First-principles data

PdPt3Zn4 (space group P4/mmm) | DFT-r2SCAN | density of states within about 0.2 eV of the Fermi level 0.187 states/eV per atom
Ag₂ZnPbTe₄ (space group I4̄, no. 82) | DFT-PBEsol | volume 31.9 Å³ per atom
Li₃AlP₂ (space group Ibam, no. 72) | PET-OMAD-S (machine-learned potential) | volume 16.0 Å³ per atom
NaFe2IO6 (space group R3) | r²SCAN+rVV10 | hole mass (harmonic mean over directions) 1.440 m_e | largest spin moment on one atom 3.890 μB
TaRh5 (space group Cmmm) | DFT-r2SCAN | lowest optical phonon at the zone centre (negative if imaginary) 128.4 cm⁻¹
FrNa₂AsS₄ (space group I4̄2m, no. 121), (100)-plane biaxial strain: +2.25%, cell clamped out of plane | DFT-PBEsol | static permittivity 7.8
ordered Mg₀.₇₅Hg₀.₂₅Te (space group P4̄3m, no. 215) | DFT-PBEsol | Poisson's ratio (Hill average) 0.356 | longitudinal speed of sound in a polycrystal 3.329 km/s | transverse speed of sound in a polycrystal 1.576 km/s | elastic Debye temperature 163.5 K
PbClI (space group P3m1) | DFT-HSE06 | theoretical smallest direct gap 3.455 eV
Ti₂VSn (space group P4/mmm, no. 123) | DFT-r2SCAN | volume 16.9 Å³ per atom
Ti₃VC₂Sn₂ (space group P3m1, no. 156) | MS1 (remark: doubtful: it includes the strain energy of another functional's geometry) | energy of formation -0.67 eV per atom
NbS (space group P6₃/mmc, no. 194), initially wurtzite | DFT (LDA) | volume 18.1 Å³ per atom [measured: volume = 15.42 Å³/atom (diffraction)]
Ta₃S₂ (space group I4/mmm, no. 139) | rev-vdW-DF2 | density of states within about 0.2 eV of the Fermi level 0.461 states/eV per atom
In₂GaP₃ (space group I4̄m2, no. 119), -1.5% equibiaxial strain in (001) | DFT-PBEsol | volume 23.2 Å³ per atom
VPbO2 (space group R-3m) | DFT-PBEsol | net moment 0.45 μB per atom
La₆Cu₃Ni (space group Amm2, no. 38) | AM05 | density of states within about 0.2 eV of the Fermi level 1.095 states/eV per atom
Al₃N₂As (space group P3m1, no. 156), fixed Al₃N₂P cell | revTPSS | density of states within about 0.4 eV of the Fermi level 0.160 states/eV per atom
PdCo2Sn4 (space group R-3m) | DFT-r2SCAN | density of states within about 0.2 eV of the Fermi level 0.567 states/eV per atom
RbLi2Bi (space group R-3m) | PET-MAD-S 1.6 (machine-learned potential) | shear modulus (Hill average) 11.06 GPa | Young's modulus (Hill average) 26.60 GPa | elastic constant C11 53.99 GPa | elastic constant C12 7.03 GPa | elastic constant C13 1.12 GPa | elastic constant C33 21.88 GPa
ordered Hf₀.₅Zr₀.₅S₁.₅Se₀.₅ (space group Pm, no. 6) | PET-OMat-S+D3(BJ) (machine-learned potential) | shear modulus (Hill average) 25.52 GPa | Young's modulus (Hill average) 62.13 GPa | Poisson's ratio (Hill average) 0.217
CaAuLi (space group Imm2, no. 44), fixed CaAuAg cell | DFT-PBEsol | lowest optical phonon at the zone centre (negative if imaginary) 47.62 cm⁻¹
FePb (space group Cmmm, no. 65) | DFT-PBEsol | density of states within about 0.4 eV of the Fermi level 0.818 states/eV per atom | spin polarisation near the Fermi level -27.35 % | highest zone-centre vibration of the computed cell 233.5 cm⁻¹ | largest spin moment on one atom 2.314 μB
Li₄CdN₂ (space group R3̄m, no. 166) | PBEsol+U | volume 10.9 Å³ per atom
Ba₂FeAuN (space group P4/mmm, no. 123) | DFT-PBEsol | theoretical band gap 0.00 eV
ordered ZnS₀.₅Se₀.₅ (space group I4̄2d, no. 122), +1% equibiaxial strain in (110) | Stillinger-Weber (force field) (remark: without LO-TO splitting) | top optical phonon 438 cm⁻¹
ordered Hf₁.₅Zr₀.₅Mo₃Cr (space group R3m, no. 160) | MACE-MPA-0 (machine-learned potential) | shear modulus (Hill average) 65.73 GPa | Young's modulus (Hill average) 175.8 GPa | highest zone-centre vibration of the computed cell 235.0 cm⁻¹ | energy of mixing from Hf2Mo3Cr and Zr2Mo3Cr in the R-3m structure 0.605 meV/atom | Poisson's ratio (Hill average) 0.337 | longitudinal speed of sound in a polycrystal 5.056 km/s
FeTaO₄ (space group F222, no. 22) | PET-OMat-S (machine-learned potential) | bulk modulus 167 GPa
LuIrSi3 (space group I4mm) | DFT-HSE06 | volume 16.6 Å³ per atom
VW₂MoSi₈ (space group Pmmm, no. 47) | PET-OMat-S (machine-learned potential) | bulk modulus 201 GPa
thortveitite (Sc₂Si₂O₇) (space group C2/m, no. 12) | rSCAN (remark: doubtful: it includes the strain energy of another functional's geometry) | energy of formation -3.49 eV per atom
AgHg₂InTe₄ (space group I4̄2m, no. 121) | DFT-r2SCAN | density 6.768 g/cm³ | mean distance to the nearest neighbour 2.809 Å | lattice constant a 6.545 Å | lattice constant c 12.99 Å | mean distance from Te to its 4 nearest neighbours 2.827 Å
Sr3Ca3GeO8 (space group C2/m), +3% biaxial strain in the (001) plane, other dimensions held | DFT-HSE06 | theoretical smallest direct gap 3.539 eV
Sr2Ge4Sb3As (space group Cm) | MACE-MPA-0 (machine-learned potential) | energy of formation -0.29 eV per atom